Calculated properties

formula  space group  system  method  volume [Å³ per atom]  expt.
Al2Zr2Se3S3  Pm  -  r²SCAN+SOC  21.3  -
intermetallic IrMn  P4/mmm  biaxially strained by +1% in the (001) plane  DFT (PBEsol)  12.8  unstrained IrMn (P4/mmm): volume = 13.53 Å³/atom (diffraction)